DFT results

LDA run on AlBiO3 in P6_3/mmc, on the lattice of YAlO3 finished: computed band gap = 1.14 eV
rSCAN run on Al2ZnCGe in P3m1, at 16 GPa finished: computed band gap = 0.00 eV
PBEsol run on HfCdO3 in R32 finished: computed band gap = 2.34 eV
PBE+D3(BJ) run on VReS4 in P-3m1, +1% biaxial strain in the (0001) plane finished: computed band gap = 0.00 eV
HSE06@PBE run on BiTeCl in P6_3mc, +4.5% biaxial strain in the (0001) plane finished: computed band gap = 1.30 eV [measured: BiTeCl (P63mc): band gap 0.77 eV (an absorption edge that doping may raise slightly, at 5 K, by infrared transmission, on thin flakes)]
PBE run on Ta3AlC2 in P63/mmc finished: computed band gap = 0.00 eV
PBEsol+U run on CsCl-type AlSc finished: computed band gap = 0.00 eV
PBE run on Co2Nb in P-3m1, on the lattice of VCo2 finished: computed band gap = 0.00 eV [measured: unstrained Co2Nb (MgCu2 type, Fd-3m): band gap 0 eV (a metal, no gap)]
r2SCAN run on CuAu-ordered GaP0.5As0.5 in P-4m2 finished: computed band gap = 1.55 eV [measured: GaP0.5As0.5 (alloy, F-43m): band gap 2.0 eV (300 K)]
GLLB-SC run on ordered In0.75Ga0.25P in Cm, +1% uniaxial strain along [001] finished: computed band gap = 1.29 eV [measured: In0.75Ga0.25P (P63mc): band gap 1.6 eV (nanostructure, 10 K, photoluminescence assigned to band-to-band emission)]
LAK run on SnSb2P2I2 in R3m finished: computed band gap = 0.00 eV
GW (G0W0@PBE) run on ZrHfO3S in Pmm2 finished: computed band gap = 2.91 eV